Formula & Space group & Theory & B0 [GPa] & experiment \\
\hline
Sn5C3 & P-43m & r²SCAN & 90 & - \\
rhombohedral ordered Sn0.5Ge0.25Si0.25 & R3m & GFN1-xTB (tight binding) & 49 & - \\
monoclinic AlCo8Ta3 & C2/m & PET-OMat-S (machine-learned potential) & 218 & - \\
tetragonal SrTe2 & I4/mcm & WC & 38 & - \\
L12 SnMg3 & - & GGA-PBEsol & 46 & - \\
IrRhCo2 & P3m1 & SevenNet-l3i5 (machine-learned potential) & 275 & - \\
cubic HfPbO3 & Pm-3m & rSCAN & 185 & HfPbO3 (orthorhombic perovskite, Pbam): bulk modulus = 142 GPa \\
Cu & - & LDA & 203 & bulk modulus = 140 GPa (fcc) \\
trigonal ordered Cd0.5Zn0.5S0.75Se0.25 & P3m1 & PET-OMat-S (machine-learned potential) & 56 & - \\
cubic Fe2RbO6 & Fd-3m & PET-OMat-S (machine-learned potential) & 71 & - \\
rhombohedral ordered Sn0.5Ge0.5Si2N4 & R3m & GFN1-xTB (tight binding) & 212 & - \\
trigonal PdPtRb4C4 & P-3m1 & PET-OMat-S (machine-learned potential) & 34 & - \\
orthorhombic Si5CGe4 & Imm2 & LDA & 99 & - \\
Lu2CdS4 & Fd-3m & GGA-PBE & 66 & - \\
rhombohedral MoTiN2 & R-3m & PET-OMAD-S (machine-learned potential) & 296 & - \\
tetragonal Bi3ZnMn2Sr2 & I4mm & SevenNet-0 (machine-learned potential) & 34 & - \\
Pd & - & LAK & 130 & bulk modulus = 195 GPa (corrected for zero-point effects) \\
cubic Fe & Im-3m & LDA & 248 & bulk modulus = 168.3 GPa (300 K) \\
Cs2NaBiF6 & Fm-3m & CHGNet 0.3.0 (machine-learned potential) & 24 & - \\
rock-salt SnTe & Fm-3m & r2SCAN+SOC & 44 & bulk modulus = 37.8 GPa (isotropic average of measured elastic constants) \\
hexagonal B6N5P & P-6m2 & MACE-MPA-0+D3(BJ) (machine-learned potential) & 156 & - \\
rhombohedral InB6P2Sb5 & R3m & MACE-MPA-0 (machine-learned potential) & 50 & - \\
trigonal K3IBr2 & P-3m1 & LDA & 18 & - \\
rock-salt SrO & - & PBE+D3 & 88 & bulk modulus = 91.2 GPa (adiabatic) \\